* K$_{3}$SbCl$_{6}$ in Fm$\bar{3}$m: DFT-LDA calculated direct band gap 3.198 eV
* Bi$_{2}$Te$_{3}$ in R$\bar{3}$m: PBEsol+D3 (remark: doubtful: the gap is so narrow that the bands may be crossed or inverted) calculated direct band gap 0.117 eV; vs lab value: smallest direct gap = 0.18 eV
* YSc$_{2}$InN$_{4}$ in R3m, (0001) in-plane biaxial strain of +0.75%: PET-MAD-S 1.6 (machine-learned potential) ΔE vs. the undeformed cell 1.829 meV/atom, average in-plane stress (tensile positive) 3.047 GPa
* HfS2 in P63mc: GW (G₀W₀@PBE) calculated VBM–CBM gap 1.91 eV; vs lab value: HfS2 (CdI2-type layered hexagonal, P-3m1): band gap = 2.01 eV (single crystal, 300 K, optical absorption)
* In$_{2}$Ga$_{3}$PAs$_{4}$ in R3m: PBE+D3 (remark: without LO-TO splitting) highest-frequency Γ mode without LO–TO splitting 346 cm^-1
* ordered In$_{0.75}$Ga$_{0.25}$S in P3m1: PBEsol+D3 calculated direct band gap 0.673 eV
* AlPS$_{4}$ in I222: PBE+D3(BJ) cell volume per atom 23.6 Å³/atom; vs lab value: AlPS4 (P222): volume = 23.99 Å³/atom (diffraction)
* VAlSe3 in R32: DFT (PBEsol) density of states N(E) averaged over approximately E$_{F}$ ± 0.2 eV 0.547 states/eV per atom, spin polarization near the Fermi level 98.12 %
* ZrGeO$_{4}$ in Cmmm: DFT (PBEsol) maximum distance from Zr to its first-shell neighbors 2.113 Å
* wurtzite AlP, +3% [11$\bar{2}$0] uniaxial strain, lateral dimensions fixed: hybrid DFT (HSE06) calculated direct band gap 2.905 eV; vs lab value: unstrained AlP (zincblende, F-43m): smallest direct gap = 3.63 eV (at zone centre, extrapolated to 0 K)
* GeSi2N4 in P21/m: PET-OMat-S (machine-learned potential) cell volume per atom 11.3 Å³/atom
* B1 NaF: HSE03 calculated VBM–CBM gap 8.62 eV; vs lab value: band gap = 11.5 eV (approximate)
* TaNb$_{5}$N$_{6}$ in P$\bar{6}$m2: DFT (r2SCAN) density of states N(E) averaged over approximately E$_{F}$ ± 0.4 eV 0.111 states/eV per atom
* InAl$_{2}$As$_{3}$ in P3m1, fixed GaAl$_{2}$As$_{3}$ cell: PET-MAD-S 1.6 (machine-learned potential) arithmetic mean of the Voigt and Reuss shear moduli 33.49 GPa, polycrystalline Young's modulus (Hill) 88.99 GPa, elastic tensor component C$_{11}$ 137.7 GPa, elastic tensor component C$_{12}$ 63.66 GPa, elastic tensor component C$_{13}$ 55.96 GPa, elastic tensor component C$_{33}$ 153.0 GPa
* BAl$_{3}$As$_{4}$ in Amm2: HSE06@PBE calculated direct band gap 1.146 eV
* Al3P2Sb in P3m1: DFT (PBE) (remark: doubtful) static relative permittivity 11.7
* MgI$_{2}$ in R$\bar{3}$m: PBE+D4 minimum optical phonon frequency ω$_{min}$ at the Γ point (imaginary modes negative) 64.47 cm^-1
* OsPAs in Pmn21: DFT (PBE) maximum distance from Os to its first-shell neighbors 2.531 Å
* B2 BePd in Pm-3m: DFT (PBEsol) ρ 8.747 g/cc, mean NN distance 2.423 Å, unit-cell parameter a 2.798 Å, avg. NN distance at the Pd site (8 neighbors) 2.423 Å; vs lab value: density = 8.54 g/cm³ (X-ray density), a = 2.81 Å (CsCl type)
* ordered Mg$_{0.375}$Zn$_{0.625}$O in P3m1, P3m1 ordering, 25% unlike pairs: DFT (PBEsol) calculated VBM–CBM gap 1.29 eV
* GaAl7 in P4/mmm: DFT (PBE) calculated VBM–CBM gap 0.00 eV
* CaMg$_{2}$Sb$_{2}$ in P$\bar{3}$m1: DFT (PBEsol) heat of formation -0.72 eV atom⁻¹
* La$_{2}$MnCoSi$_{2}$ in P$\bar{4}$m2, +2.4% strain applied along the [110] axis: MACE-MPA-0 (machine-learned potential) ΔE vs. the undeformed cell 3.784 meV/atom, σ$_{uniaxial}$ (tensile > 0) 2.445 GPa
* Mo2SeTe3 in P21/m: DFT (r2SCAN) (remark: doubtful: it includes the strain energy of another functional's geometry) heat of formation -0.39 eV atom⁻¹
* ZrTaNb$_{2}$N$_{4}$ in P3m1, (0001) in-plane biaxial strain of +1.2%: DFT (r2SCAN) calculated VBM–CBM gap 0.00 eV
* ordered Si$_{0.25}$Ge$_{0.75}$O$_{2}$ in C2, -2% strain applied along the [010] axis: GLLB-SC harmonic mean of the directional hole effective masses 3.014 m_e
* IrS$_{2}$ in P$\bar{3}$m1: rev-vdW-DF2 (remark: doubtful: it includes the strain energy of another functional's geometry) relative total energy (Pnma phase taken as zero) 119.2 meV/atom
* TiO$_{2}$-II in Pbcn, pressure: 6 GPa: rigid-ion Morse (force field) cell volume per atom 10.1 Å³/atom; vs lab value: TiO2 (P42/mnm) at ambient pressure: volume = 10.38 Å³/atom (diffraction)
* Mn2CoNi in P4/mmm: DFT (r2SCAN) heat of formation -0.26 eV atom⁻¹
* lonsdaleite (C) in P63/mmc: DFT (PBE) cell volume per atom 5.7 Å³/atom; vs lab value: volume = 5.66 Å³/atom (diffraction)
* CsGeClI$_{2}$ in P4/mmm: PET-MAD-S 1.6 (machine-learned potential) elastic tensor component C$_{44}$ 11.30 GPa, Hill-averaged Poisson ratio 0.259, longitudinal wave velocity of the polycrystalline aggregate 2.943 km/s, transverse acoustic velocity v$_{T}$ in polycrystalline form 1.679 km/s, Θ$_{D}$ (elastic) 165.8 K
* ZrNb$_{2}$N$_{3}$ in Immm: DFT (r2SCAN) density of states N(E) averaged over approximately E$_{F}$ ± 0.2 eV 0.373 states/eV per atom